With hybrid DFT (HSE06), we obtain for a neutral interstitial Kr atom in GaBP2 (No. 115) (periodic cell with 32 atoms) a calculated maximum gap around the Fermi energy of 0.965 eV and a calculated energy separation between the highest filled and lowest empty states of 0.965 eV.
With PET-OMat-S (machine-learned potential), we obtain for a Cu substitutional on Au in Pd3AuZn4 (No. 123) (sublattice concentration 1/4) a substitutional energy of 0.4 eV.
Calculations on NbWMo2(100) (No. 71) (d_slab = 9.5 Å) with DFT (r2SCAN) yield a calculated energy gap of 0.0 eV.
Calculations on L12 CrPt3 with DFT (PBEsol) yield a volume of 14 Å³/atom. Measurements on CrPt3 (Pm-3m) find a volume of 14.52 Å³/atom (diffraction).
With DD-r²SCANH, we obtain for MgTiNb2O8 (C2) a calculated maximum gap around the Fermi energy of 4.560 eV and a calculated energy separation between the highest filled and lowest empty states of 4.560 eV.
Calculations on a Se substitutional on As (site 1 of 2) in Ga4PAs2Sb (No. 6) (sublattice concentration 1/8) with BEEF-vdW (remark: doubtful: the k-mesh, or the interpolation on it, may be too coarse) yield a substitutional energy of -0.1 eV.
With DFT (r2SCAN), we obtain for Hf2ZrNi4Ge2Si2 (Imm2) a vt (polycrystal) of 3.439 km s⁻¹ and a Debye temperature from elastic constants of 467.6 K.
With HSE12s, we obtain for a Ni substitutional on Ir in a sheet of IrSF (sublattice concentration 1/12) a calculated maximum gap around the Fermi energy of 2.080 eV, a total magnetic moment per cell of 1 μB and a largest single-site spin moment (m_max) of 1.616 μB.